DFT results

Compound & Space group & Case & expt. & Theory & Result \\
\hline
monoclinic O4 Sc1 V1 & P2/c & -1.6% [010] uniaxial strain & unstrained O4 Sc1 V1 (I41/amd): density = 3600 kg/m³, or 3.6 g/cm³ & DFT-r2SCAN & length of lattice vector a 4.763 Å; cell length b 5.165 Å; c 4.969 Å; density 4.380 g/cc; nearest-neighbor distance averaged over all atoms 1.826 Å; shortest Sc–X distance (X in the first shell) 2.108 Å \\
cubic Ca1 K1 Na1 Sn1 & F$\bar{4}$3m & - & - & DFT-r2SCAN & length of lattice vector a 7.889 Å; density 2.989 g/cc; nearest-neighbor distance averaged over all atoms 3.416 Å \\
RuPd5 & P-62m & - & - & DFT-r2SCAN & length of lattice vector a 4.747 Å; c 4.514 Å; density 11.94 g/cc; nearest-neighbor distance averaged over all atoms 2.713 Å \\
hexagonal-diamond Ge & - & (0001)-plane biaxial strain: +2.4% & Ge (P63/mmc): a = 3.986, c = 6.577 Å (nanostructure, synchrotron X-ray diffraction); unstrained Ge (Fd-3m): density = 5.323 g/cm³ (at STP) & DFT-r2SCAN & length of lattice vector a 4.091 Å; c 6.551 Å; density 5.081 g/cc; nearest-neighbor distance averaged over all atoms 2.477 Å; shortest Ge–X distance (X in the first shell) 2.477 Å; maximum distance from Ge to its first-shell neighbors 2.493 Å \\
Ba3InO & Pm-3m & - & - & DFT-r2SCAN & length of lattice vector a 5.506 Å; density 5.399 g/cc; nearest-neighbor distance averaged over all atoms 2.981 Å; shortest O–X distance (X in the first shell) 2.753 Å; maximum distance from O to its first-shell neighbors 2.753 Å \\
Sn2GeSi & Pmm2 & -0.75% uniaxial strain along [010] & - & DFT-r2SCAN & length of lattice vector a 4.243 Å; cell length b 4.265 Å; c 6.131 Å; density 5.061 g/cc; nearest-neighbor distance averaged over all atoms 2.555 Å; shortest Sn–X distance (X in the first shell) 2.601 Å \\
orthorhombic Al1 B1 N1 P1 & Pmc2$_1$ & (001)-plane biaxial strain: +1% & - & DFT-r2SCAN & length of lattice vector a 3.256 Å; cell length b 5.770 Å; c 4.989 Å; density 2.933 g/cc; nearest-neighbor distance averaged over all atoms 1.785 Å; shortest P–X distance (X in the first shell) 2.040 Å \\
F & Cmce & at 2 GPa & F2 (solid) at ambient pressure: density = 1.9 g/cm³ & HSE06+D3 & length of lattice vector a 4.859 Å; c 6.482 Å; density 2.416 g/cc; nearest-neighbor distance averaged over all atoms 1.388 Å; shortest F–X distance (X in the first shell) 1.388 Å; maximum distance from F to its first-shell neighbors 1.388 Å \\
trigonal K6 O2 S1 & P$\bar{3}$1m & at a pressure of 1.5 GPa & - & DFT-HSE06 & length of lattice vector a 6.835 Å; c 6.364 Å; density 1.926 g/cc; nearest-neighbor distance averaged over all atoms 2.625 Å; shortest K–X distance (X in the first shell) 2.563 Å; maximum distance from K to its first-shell neighbors 2.563 Å \\
AgBS2 & I-42d & - & - & DFT-r2SCAN & length of lattice vector a 5.491 Å; c 8.546 Å; density 4.712 g/cc; nearest-neighbor distance averaged over all atoms 2.100 Å; shortest B–X distance (X in the first shell) 1.950 Å; maximum distance from B to its first-shell neighbors 1.950 Å \\
monoclinic Bi2 Ni1 Pd8 Pt1 & C2/m & - & - & DFT-r2SCAN & length of lattice vector a 9.342 Å; cell length b 8.553 Å; c 4.913 Å; density 13.11 g/cc; nearest-neighbor distance averaged over all atoms 2.785 Å; conventional unit-cell parameter β 100.6 deg \\
monoclinic ordered LaP$_{0.25}$As$_{0.25}$Sb$_{0.5}$ & P2/m & +1% [001] uniaxial strain & - & DFT-r2SCAN & length of lattice vector a 7.726 Å; cell length b 4.465 Å; c 7.887 Å; density 5.855 g/cc; nearest-neighbor distance averaged over all atoms 3.135 Å; shortest As–X distance (X in the first shell) 3.113 Å \\
TiNbGe2As2 & P4mm & - & - & DFT-r2SCAN & length of lattice vector a 3.563 Å; c 7.936 Å; density 7.185 g/cc; nearest-neighbor distance averaged over all atoms 2.641 Å; average distance from Nb to its 9 nearest neighbors 2.748 Å \\
tetragonal Al1 Mg1 Ni2 & P4/mmm & - & - & DFT-r2SCAN & length of lattice vector a 2.883 Å; c 6.127 Å; density 5.501 g/cc; nearest-neighbor distance averaged over all atoms 2.504 Å; shortest Mg–X distance (X in the first shell) 2.651 Å; maximum distance from Mg to its first-shell neighbors 3.063 Å \\
Ti4AuInC2 & P-6m2 & - & - & DFT-r2SCAN & length of lattice vector a 3.098 Å; c 13.89 Å; density 7.587 g/cc; nearest-neighbor distance averaged over all atoms 2.323 Å \\
orthorhombic Si3 Ti2 V1 & Amm2 & - & - & DFT-r2SCAN & length of lattice vector a 3.561 Å; cell length b 3.745 Å; c 12.46 Å; density 4.614 g/cc; nearest-neighbor distance averaged over all atoms 2.589 Å; shortest Ti–X distance (X in the first shell) 2.584 Å \\
cubic Co1 In4 & Pm$\bar{3}$m & - & - & DFT-r2SCAN & length of lattice vector a 4.956 Å; density 7.070 g/cc; nearest-neighbor distance averaged over all atoms 2.683 Å \\
Cd2Mg3S2Te3 & R3m & +2% biaxial strain in the (0001) plane & - & DFT-HSE06 & length of lattice vector a 4.468 Å; c 53.37 Å; density 4.020 g/cc; nearest-neighbor distance averaged over all atoms 2.670 Å; shortest Te–X distance (X in the first shell) 2.765 Å; maximum distance from Te to its first-shell neighbors 2.800 Å \\
monoclinic Na2 Se3 Zr1 & C2/m & - & a = 6.952, b = 12.01, c = 7.257 Å (single crystal, single-crystal X-ray diffraction, on the paper's own axes) & DFT-r2SCAN & length of lattice vector a 6.954 Å; cell length b 12.06 Å; c 7.248 Å; density 4.321 g/cc; nearest-neighbor distance averaged over all atoms 2.773 Å; conventional unit-cell parameter β 108.9 deg \\
tetragonal ordered Sc$_{0.5}$Ga$_{0.25}$Al$_{0.25}$N & P4/mmm & (001)-plane biaxial strain: -1.2% & - & DFT-HSE06 & length of lattice vector a 3.031 Å; c 8.788 Å; density 4.990 g/cc; nearest-neighbor distance averaged over all atoms 2.136 Å; shortest N–X distance (X in the first shell) 2.124 Å; maximum distance from N to its first-shell neighbors 2.270 Å \\
monoclinic S2 Se2 Sn7 Te3 & C2/m & - & - & DFT-r2SCAN & length of lattice vector a 19.14 Å; cell length b 4.307 Å; c 10.49 Å; density 5.931 g/cc; nearest-neighbor distance averaged over all atoms 2.942 Å; conventional unit-cell parameter β 111.5 deg \\
monoclinic Pb1 Sn2 Ta9 & C2/m & (100)-plane biaxial strain: -1.2% & - & DFT-PBEsol & length of lattice vector a 9.880 Å; cell length b 6.127 Å; c 7.314 Å; density 15.73 g/cc; nearest-neighbor distance averaged over all atoms 2.866 Å; shortest Pb–X distance (X in the first shell) 2.906 Å \\
tetragonal C1 Ge2 Si3 & I$\bar{4}$m2 & - & - & DFT-r2SCAN & length of lattice vector a 3.623 Å; c 15.62 Å; density 3.913 g/cc; nearest-neighbor distance averaged over all atoms 2.193 Å \\
monoclinic Cs2 Se4 Sr1 Zn2 & C2/m & - & - & DFT-r2SCAN & length of lattice vector a 16.50 Å; cell length b 4.278 Å; c 8.524 Å; density 4.694 g/cc; nearest-neighbor distance averaged over all atoms 2.774 Å; conventional unit-cell parameter β 109.8 deg \\